Simulation summary

| formula | space group | system | theory | remark | result | experiment |
|---|---|---|---|---|---|---|
| GeSb2Te4 | R3m | - | HSE06 hybrid DFT | - | calculated largest energy gap near the Fermi level 0.413 eV; calculated energy gap between occupied and unoccupied states 0.413 eV | - |
| TiO2-II | Pbcn | As substituting for O, 1 in 32 | DFT-LDA | - | calculated largest energy gap near the Fermi level 1.172 eV; calculated energy gap between occupied and unoccupied states 0.114 eV | TiO2 (Pbcn): optical gap = 3.18 eV (nanostructure, roughly, taken as an indirect gap, at an unstated temperature, by EELS and diffuse reflectance, on a nanocrystalline powder) |
| Hg4 S2 Se1 Te1 | No. 25 | neutral antisite Hg on the Te sublattice (Hg_Te), 32-atom cell | r2SCAN meta-GGA | - | calculated largest energy gap near the Fermi level 0.363 eV; calculated energy gap between occupied and unoccupied states 0.363 eV | - |
| NaCl | Immm | Te substituting for Cl, under +0.75% of biaxial strain in the (110) plane, 1 in 16 | PBE0@PBE | - | calculated largest energy gap near the Fermi level 3.045 eV; calculated energy gap between occupied and unoccupied states 2.035 eV; total spin magnetic moment of the cell 1 Bohr magnetons; maximum atom-resolved spin moment 0.342 Bohr magnetons | undoped NaCl (Fm-3m): band gap = 8.72 eV (from Wannier series limit, n=1 and 2 lines, optical exciton series) |
| C1 Mn1 N2 | No. 166 | S dopant on a N site (S_N), 1 in 16 | r2SCAN+rVV10 | - | calculated largest energy gap near the Fermi level 1.363 eV; calculated energy gap between occupied and unoccupied states 0.000 eV | undoped C1 Mn1 N2 (R-3m): band gap = 3.4 eV (powder, 295 K, N K-edge X-ray emission and absorption) |
| Ca3SnF2 | Cmcm | Cd substituting for Ca (4-fold site), 1 in 12 | HSE06 hybrid DFT | - | calculated largest energy gap near the Fermi level 0.824 eV; calculated energy gap between occupied and unoccupied states 0.824 eV | - |
| C1 K1 N1 Se1 | No. 14 | Cs dopant on a K site (Cs_K), 1 in 8 | HSE06 hybrid DFT | - | calculated largest energy gap near the Fermi level 4.687 eV; calculated energy gap between occupied and unoccupied states 4.687 eV | - |
| Mo2 S1 Se2 Te1 | No. 156 | - | HSE06 hybrid DFT | - | calculated largest energy gap near the Fermi level 0.844 eV; calculated energy gap between occupied and unoccupied states 0.844 eV | - |
| Al1 B3 N4 | No. 160 | - | HSE06 hybrid DFT | - | calculated largest energy gap near the Fermi level 4.332 eV; calculated energy gap between occupied and unoccupied states 4.332 eV | - |
| Ge1 K1 La1 Se4 | No. 4 | Cl dopant on a Se site (Cl_Se) (site 4 of 4), 1 in 16 | DFT (PBEsol) | - | calculated largest energy gap near the Fermi level 1.161 eV; calculated energy gap between occupied and unoccupied states 0.000 eV | - |
| NaHCN₂ | No. 57 | neutral vacant N site (Va_N) (3-fold site), 40-atom cell | HSE06 hybrid DFT | - | calculated largest energy gap near the Fermi level 2.600 eV; calculated energy gap between occupied and unoccupied states 2.600 eV; total spin magnetic moment of the cell 1 Bohr magnetons; maximum atom-resolved spin moment 0.197 Bohr magnetons | - |
| alpha-Mg₂C₃ | - | Ni dopant on a C site (Ni_C) (2-fold site), 1 in 24 | DD-RSH-CAM | doubtful | calculated largest energy gap near the Fermi level 1.635 eV | - |
| MgAg2SiS4 | I-42m | neutral Mg-on-Si antisite, 32-atom cell | r2SCAN0 | - | calculated largest energy gap near the Fermi level 2.234 eV; calculated energy gap between occupied and unoccupied states 0.000 eV; maximum atom-resolved spin moment 0.179 Bohr magnetons | - |
| Cr1 F6 K2 Li1 | No. 225 | Ti dopant on a Cr site (Ti_Cr), 1 in 4 | OFR2 | - | calculated largest energy gap near the Fermi level 2.710 eV; calculated energy gap between occupied and unoccupied states 0.000 eV | - |
| C1 Mg1 N2 | No. 166 | As dopant on a C site (As_C), 1 in 8 | HSE06 hybrid DFT | - | calculated largest energy gap near the Fermi level 1.565 eV; calculated energy gap between occupied and unoccupied states 1.565 eV; total spin magnetic moment of the cell 1 Bohr magnetons; maximum atom-resolved spin moment 0.236 Bohr magnetons | - |
| Ag1 C1 N1 O1 | No. 63 | - | rVV10 | - | calculated largest energy gap near the Fermi level 1.880 eV; calculated energy gap between occupied and unoccupied states 1.880 eV | optical gap = 4.0 eV (optical) |
| rhombohedral BaBiO₃ | - | Ag dopant on a Bi site (Ag_Bi) (site 1 of 2), 12.5% Ag | HSE06 hybrid DFT | - | calculated largest energy gap near the Fermi level 0.428 eV; calculated energy gap between occupied and unoccupied states 0.000 eV | - |
| Cd3B2O6 | P-1 | neutral Cd interstitial, 44-atom cell | DD-r2SCANH | - | calculated largest energy gap near the Fermi level 2.990 eV; calculated energy gap between occupied and unoccupied states 2.990 eV | - |
| Al1 Ga5 N6 | No. 21 | neutral N self-interstitial (Nᵢ), 24-atom cell | DFT-LDA | - | calculated largest energy gap near the Fermi level 0.636 eV; calculated energy gap between occupied and unoccupied states 0.176 eV | - |
| Cd4 S6 Se1 Zn3 | No. 160 | neutral vacant S site (Va_S) (site 5 of 6), 42-atom cell | HSE06 hybrid DFT | - | calculated largest energy gap near the Fermi level 1.646 eV; calculated energy gap between occupied and unoccupied states 1.646 eV | - |
| Cd1 S3 Te1 Zn3 | No. 160 | - | evGW0@r2SCAN | - | calculated largest energy gap near the Fermi level 2.015 eV; calculated energy gap between occupied and unoccupied states 2.015 eV | - |
| LiYB4H16 | P-42m | - | HSE06+D3(BJ) | - | calculated largest energy gap near the Fermi level 6.924 eV; calculated energy gap between occupied and unoccupied states 6.924 eV | - |
| Ag3 P1 Se4 | No. 31 | Sn dopant on a P site (Sn_P), 1 in 4 | HSE06 hybrid DFT | - | calculated largest energy gap near the Fermi level 1.227 eV; calculated energy gap between occupied and unoccupied states 0.000 eV | - |
| Al2 In5 Sb7 | No. 1 | Pb dopant on an In site (Pb_In) (site 1 of 3), 1 in 10 | HSE06 hybrid DFT | - | calculated largest energy gap near the Fermi level 0.237 eV; calculated energy gap between occupied and unoccupied states 0.000 eV | - |